{"formula": "β-sodium metagallate", "experiment": "volume = 13.12 Å³/atom (diffraction)", "xc": "r2SCAN meta-GGA", "volume per atom [Å³/atom]": 13.1}
{"formula": "MnFeGa", "sg": "P63/mmc", "case": "(0001) surface", "xc": "r2SCAN meta-GGA", "remark": "perhaps lowered by a distortion", "γ_surf [J/m^2]": 1.63}
{"formula": "lead metaantimonate (PbSb2O6)", "sg": "P-31m", "case": "(0001)-oriented surface", "xc": "r2SCAN meta-GGA", "ionization potential [eV]": 5.95}
{"formula": "Zn2V3O8", "sg": "P63mc", "xc": "r2SCAN+U", "elastic shear modulus [GPa]": 58, "Young's modulus [GPa]": 155}
{"formula": "tetragonal potassium azide", "experiment": "electronic permittivity = 2.3", "xc": "r2SCAN meta-GGA", "high-frequency dielectric constant ε_∞ (r2SCAN)": 2.48}
{"formula": "Mn5GeSi2", "sg": "Amm2", "xc": "r2SCAN meta-GGA", "elastic shear modulus [GPa]": 81, "Young's modulus [GPa]": 204}
{"formula": "FeB-type thorium monosilicide", "experiment": "density = 8.92 g/cm³ (orthorhombic, theoretical (X-ray) density)", "xc": "DFT (PBEsol)", "density ρ [g cm⁻³]": 9.18, "E_compound − E_competing phases [meV/atom]": -20, "Fermi-level density of states [per eV per atom]": 0.70}
{"formula": "VTi2O4", "sg": "Fdd2", "xc": "r2SCAN+DMFT at 600 K, paramagnetic", "maximum instantaneous local moment along a single axis (DMFT) [μB]": 2.49, "largest screened local moment along one axis from paramagnetic DMFT [μB]": 2.19, "DMFT band gap in the paramagnetic phase [eV]": 0.0}
{"formula": "Al3Mn4Ti2(01-12) slab", "sg": "P-3m1", "xc": "r2SCAN meta-GGA", "γ_surf [J/m^2]": 1.77}
{"formula": "FeTi2O5", "sg": "Cmcm", "experiment": "volume = 11.62 Å³/atom (diffraction)", "xc": "r2SCAN+U", "volume per atom [Å³/atom]": 11.6}
{"formula": "Bi2Ba2O2Te3", "sg": "C2/m", "xc": "HSE06 hybrid DFT", "theoretical smallest valence-to-conduction band separation at the same k-point [eV]": 1.75}
{"formula": "Fe7Ge", "sg": "P4/mmm", "xc": "r2SCAN meta-GGA", "maximum local magnetic moment [μB]": 2.87, "μ_0M [T]": 2.21, "abs(P(E_F)) [%]": 45, "lowest energy among non-FM spin configurations, referenced to FM [meV per magnetic atom]": 7}
{"formula": "CoZr3", "sg": "Cmcm", "experiment": "density = 7.07 g/cm³ (PuBr3 (BRe3) type)", "xc": "r2SCAN meta-GGA", "density ρ [g cm⁻³]": 6.93, "E_compound − E_competing phases [meV/atom]": 24, "energy of cohesion [eV per atom]": 5.58, "Fermi-level density of states [per eV per atom]": 0.99}
{"formula": "AgLi3F6", "sg": "R3", "xc": "r2SCAN meta-GGA", "enthalpy of formation [eV per atom]": -2.36}
{"formula": "Al3TcZr2", "sg": "P63/mmc", "xc": "r2SCAN meta-GGA", "elastic shear modulus [GPa]": 90, "Young's modulus [GPa]": 224}
{"formula": "NbV3O8", "sg": "Cmmm", "xc": "HSE06 hybrid DFT", "theoretical smallest valence-to-conduction band separation at the same k-point [eV]": 1.59, "density ρ [g cm⁻³]": 5.02, "E_compound − E_competing phases [meV/atom]": 36}
{"formula": "Ti4GeSi7", "sg": "I212121", "xc": "r2SCAN meta-GGA", "magnetic moment per atom [μB/atom]": 0.00}
{"formula": "Bi2O5S(101) slab", "sg": "P1", "xc": "r2SCAN+rVV10", "remark": "may be polar", "γ_surf [J/m^2]": 0.71}
{"formula": "antifluorite diberyllium carbide", "experiment": "Young's modulus = 310 GPa (fibre, tensile modulus)", "xc": "r2SCAN meta-GGA", "elastic shear modulus [GPa]": 243, "Young's modulus [GPa]": 524}
{"formula": "calcite-type vanadium(III) borate", "xc": "r2SCAN meta-GGA", "enthalpy of formation [eV per atom]": -2.65}
{"formula": "B1 calcium polonide", "xc": "QSGW with the vertex", "bandgap E_g (QSGW + vertex) [eV]": 3.01, "minimum direct band gap from QSGW with vertex corrections [eV]": 3.10}
{"formula": "Nb2HfC2", "sg": "Immm", "xc": "PBEsol+DMFT at 600 K with a fixed double counting, paramagnetic", "energy gap from paramagnetic DMFT [eV]": 0.0, "DFT+DMFT mass enhancement factor": 1.06, "Sommerfeld constant per formula unit calculated within DMFT [mJ/(mol K²)]": 3.5, "maximum instantaneous local moment along a single axis (DMFT) [μB]": 1.68, "largest screened local moment along one axis from paramagnetic DMFT [μB]": 0.08}
{"formula": "Ta4BeGa", "sg": "P4/mcc", "xc": "r2SCAN meta-GGA", "volume per atom [Å³/atom]": 15.7}
{"formula": "ZrNb7", "sg": "R-3m", "xc": "r2SCAN meta-GGA", "K_0 [GPa]": 158}
{"formula": "Ba2TeCl2", "sg": "P-3m1", "xc": "r2SCAN meta-GGA", "elastic shear modulus [GPa]": 14, "Young's modulus [GPa]": 38}
{"formula": "Ga8Ni3Y3(100) slab", "sg": "Immm", "case": "no spin", "xc": "r2SCAN meta-GGA", "γ_surf [J/m^2]": 1.39}
{"formula": "GaCo2Y6", "sg": "Immm", "xc": "r2SCAN meta-GGA", "elastic shear modulus [GPa]": 29.7, "Young's modulus [GPa]": 75}
{"formula": "hP12-tungsten diboride", "sg": "P63/mmc", "xc": "r2SCAN meta-GGA", "enthalpy of formation [eV per atom]": -0.33}
{"formula": "Cu3BiO6", "sg": "Cmmm", "xc": "r2SCAN meta-GGA", "density ρ [g cm⁻³]": 7.36, "E_compound − E_competing phases [meV/atom]": 95, "energy of cohesion [eV per atom]": 3.82, "Fermi-level density of states [per eV per atom]": 0.24}
{"formula": "BeTa2(211) slab", "sg": "I4/mcm", "xc": "r2SCAN meta-GGA", "γ_surf [J/m^2]": 2.90}
{"formula": "BeAl2SiN4", "sg": "I-42m", "xc": "AFQMC on the volume (with the RPA's size correction)", "AFQMC bulk modulus [GPa]": 212, "AFQMC equilibrium volume [Å³/atom]": 9.48, "AFQMC volume correction [%]": 0.9}
{"formula": "InPdTi6(210) slab", "sg": "Pm-3", "xc": "r2SCAN meta-GGA", "γ_surf [J/m^2]": 1.81}